Calculated properties

PbSi$_{2}$N$_{4}$ (Cc, monoclinic) by DFT-PBE -> energy of formation -0.07 eV per atom
Sn$_{3}$SiC$_{4}$ (P$\bar{4}$3m, cubic) by PET-OMat-S+D3(BJ) (machine-learned potential) -> energy of formation 0.51 eV per atom
ZrNF (F$\bar{4}$3m, cubic) by AM05 -> energy of formation -2.48 eV per atom
HfSSe (P3m1, trigonal), freestanding sheet, 1L by r2SCAN+rVV10 (remark: doubtful: it includes the strain energy of another functional's geometry) -> energy of formation -1.65 eV per atom
beta-Si$_{3}$N$_{4}$ by PBEsol+D3(BJ) (remark: doubtful: it includes the strain energy of another functional's geometry) -> energy of formation -1.44 eV per atom [experiment: formation enthalpy = -828 kJ/mol (powder, 298.15 K, fluorine combustion calorimetry)]
SnPb$_{2}$S$_{3}$ (I4/mmm, tetragonal) by SevenNet-l3i5 (machine-learned potential) -> energy of formation -0.50 eV per atom
BeAl2O4 (P21/m) by DFT-r2SCAN -> energy of formation -3.16 eV per atom [experiment: BeAl2O4 (chrysoberyl, Pnma): formation enthalpy = -3.4066 eV/atom (298.15 K)]
α-Ga2O3 (R-3c) by PBE+D4 (remark: doubtful: it includes the strain energy of another functional's geometry) -> energy of formation -1.95 eV per atom [experiment: Ga2O3 (β, C2/m): formation enthalpy = -260.3 kcal/mol (298 K)]